Within PET-MAD-S 1.6 (machine-learned potential), In8P5Sb3 (No. 6) is found to have a volume per atom of 29.0 A^3/atom. Within PBE+U, Gd7Li4Si10Zn4 (No. 65) is found to have a volume per atom of 18.8 A^3/atom. Cu5Ni3 (No. 10) (-1.5% (010) biaxial strain) was studied in revPBE, where its volume per atom equals 11.6 A^3/atom. Within PBE, TiMoN2 (P4/mmm) is found to have a volume per atom of 9.9 A^3/atom. AlO3Y (No. 167) was studied in r2SCAN, where its volume per atom equals 10.1 A^3/atom. As measured, AlO3Y (P63/mmc) has a volume of 12.34 Å³/atom (diffraction). FNSn2 (No. 31) (uniaxial strain ∥ [100]: -1%) was studied in rev-vdW-DF2, where its volume per atom equals 18.8 A^3/atom. LaScBiAlO6 (R3) (-2.4% uniaxial strain along [1-100]) was studied in PET-OMAD-S (machine-learned potential), where its volume per atom equals 12.9 A^3/atom. Within LDA, Ru2CoNiSi8 (P2/m) is found to have a volume per atom of 13.6 A^3/atom. Ag2GaInSe4 (No. 82) (-1.2% (110) biaxial strain) was studied in PBEsol, where its volume per atom equals 25.5 A^3/atom. MnCo7 (Cmm2) (+2% uniaxial strain along [100]) was studied in PBE, where its volume per atom equals 11.1 A^3/atom. L12 Fe3Ga (-0.75% (001) biaxial strain) was studied in PBEsol, where its volume per atom equals 11.8 A^3/atom. In experiments on unstrained Fe3Ga (Pm-3m), the volume is 12.67 Å³/atom (diffraction). Within PBE, MnCoAl12 (Amm2) is found to have a volume per atom of 15.2 A^3/atom. BiCs2F6Hg (No. 225) (under 2 GPa) was studied in PET-MAD-S 1.6 (machine-learned potential), where its volume per atom equals 21.3 A^3/atom. hexagonal Pd2Ge (P-62m) (+1.5% biaxial strain in the (0001) plane) was studied in PBEsol, where its volume per atom equals 14.7 A^3/atom. paraelectric LiNbO3 (-1.5% (0001) biaxial strain) was studied in LDA, where its volume per atom equals 10.1 A^3/atom. Experimentally, unstrained LiNbO3 (R-3c) has a volume of 10.29 Å³/atom (diffraction). Within SevenNet-l3i5 (machine-learned potential), CoNi3Si8 (P4/mmm) is found to have a volume per atom of 13.2 A^3/atom.